{"formula": "SrNi2F6", "sg": "P-31m", "xc": "HLE17", "max. atomic spin moment m_s [μ_B]": 1.713}
{"formula": "NaCl-type NpN", "case": "(001) facet, 14.4 Å thick film", "xc": "LDA", "remark": "doubtful: differences from other cells or methods may come from unequal k-meshes, smearings or other settings", "max. atomic spin moment m_s [μ_B]": 2.683}
{"formula": "Cs3Cl2Br", "sg": "P-3m1", "case": "S substituting for Br, 1 in 4", "xc": "r²SCAN", "remark": "doubtful", "max. atomic spin moment m_s [μ_B]": 0.909}
{"formula": "PrAlH6", "sg": "R-3m", "case": "(11-20) surface, 6.3 Å film", "xc": "HSE", "max. atomic spin moment m_s [μ_B]": 1.902}
{"formula": "potassium manganese chloride KMnCl₃", "sg": "#140", "xc": "r²SCAN+rVV10", "max. atomic spin moment m_s [μ_B]": 4.487, "expt.": "KMnCl3 (β, Pnma): ordered moment = 3.78 μB (for Mn, spiral magnetic structure)"}
{"formula": "zinc chromium oxide Zn₂Cr₃O₈", "sg": "#12", "case": "(100) facet, 9.5 Å thick film", "xc": "r²SCAN", "max. atomic spin moment m_s [μ_B]": 1.839}
{"formula": "LiVF4", "sg": "Cmmm", "xc": "rMS-RPBEl", "max. atomic spin moment m_s [μ_B]": 1.892}
{"formula": "Ca3FeN3", "sg": "Cmcm", "case": "(001) surface, 12.4 Å film", "xc": "MS1", "max. atomic spin moment m_s [μ_B]": 2.205}
{"formula": "MoFeO₄Cl", "sg": "#129", "xc": "optB88-vdW", "remark": "not the ground state", "max. atomic spin moment m_s [μ_B]": 3.864}
{"formula": "Mn2GeO4", "sg": "Pbam", "case": "(010) surface, 4.6 Å film", "xc": "HSE", "remark": "not the ground state; doubtful: the result may have an error that comes from the set-up or the analysis", "max. atomic spin moment m_s [μ_B]": 4.132}
{"formula": "yttrium manganese aluminum sulfide Y₃MnAlS₇", "sg": "#173", "xc": "N12", "remark": "not the ground state", "max. atomic spin moment m_s [μ_B]": 4.114}
{"formula": "tetragonal perovskite MnKF₃", "sg": "#140", "xc": "GGA-PBEsol", "max. atomic spin moment m_s [μ_B]": 4.266, "expt.": "MnKF3 (Pnma): ordered moment = 4.8 μB (for Mn, give or take 0.2, at 10 K, by neutron diffraction, on a powder)"}
{"formula": "La2CoPtO6", "sg": "P21/c", "case": "(010) surface, 11.6 Å film", "xc": "r²SCAN", "max. atomic spin moment m_s [μ_B]": 2.763}
{"formula": "UNI", "sg": "#129", "xc": "BEEF-vdW", "max. atomic spin moment m_s [μ_B]": 2.004}
{"formula": "melilite-type Nd₂Be₂SiO₇", "xc": "PBEsol+U+SOC", "max. atomic spin moment m_s [μ_B]": 2.792, "largest orbital moment magnitude on any atom [μ_B]": 2.002}
{"formula": "RbCrCl3", "sg": "P-1", "xc": "GAM", "remark": "not the ground state", "max. atomic spin moment m_s [μ_B]": 3.779}